DFT (PBEsol) gives Va_V (q = 0) in a sheet of VCdI4 (vanadium cadmium iodide) (36-atom supercell, elemental reference states) a formation energy of 0.4 eV. r²SCAN+SOC gives a (110)-oriented surface of Sr-Pt-In compound SrPt2In2 (C2/m) (12.1 Å slab) a density of states within about 0.2 eV of the Fermi level of 0.494 states/eV per atom. r²SCAN+D3(BJ)-ATM predicts that Cd_In in Ti-Ag-Zn-In compound TiAgZnIn (P4mm) (site fraction 1/8) has a substitution energy of 0.2 eV. DFT (PBEsol) predicts that a neutral Mn vacancy in a sheet of MnSbTe (36-atom cell) has a height between the outermost atoms of 3.798 Å, a mean outward shift of the defect site's first shell of neighbours of -0.328 Å and a largest shift of a host atom of 1.010 Å. PET-OMat-S+D3(BJ) (machine-learned potential) predicts that a (10-10)-oriented surface of AuAlS2 (gold aluminum sulfide) (R-3m) (10.2 Å slab) has a surface energy of 1.2 J/m2. WC predicts that CoPt (R3m) has a density of states within about 0.4 eV of the Fermi level of 1.153 states/eV per atom, a spin polarisation near the Fermi level of -48.62 % and a largest spin moment on one atom of 1.900 μB. Experiment gives CoPt (P4/mmm) an ordered moment of 1.7 μB (for Co, on a powder). DD-PBE0 predicts that P_Al in pseudobrookite-type Al2O5Ti (site fraction 1/12) has a theoretical gap between filled and empty levels of 3.413 eV. DFT-LDA gives In_Pd (4-fold site) in Sr2PtPd3Si4 (strontium platinum palladium silicide) (C222) (site fraction 1/9) (remark: doubtful: it includes the strain energy of another functional's geometry) a substitution energy of 1.4 eV. r2SCAN meta-GGA predicts that Bi substituting for Cd in RbCdZrF7 (Cmcm) (1 in 4) (remark: doubtful: two programs disagree under PBEsol) has a largest spin moment on one atom of 0.234 μB. r2SCAN meta-GGA gives a (10-10)-oriented surface of CaScSe2 (calcium scandium selenide) (R-3m) (5.7 Å slab) a surface energy of 1.1 J/m2. r2SCAN meta-GGA predicts that a (010)-oriented surface of SbScTe (Pnma) (6.1 Å slab) has a surface energy of 0.8 J/m2. LDA+U predicts that a (110)-oriented surface of thortveitite-type Co2O7P2 (15.0 Å slab) has a largest spin moment on one atom of 2.656 μB.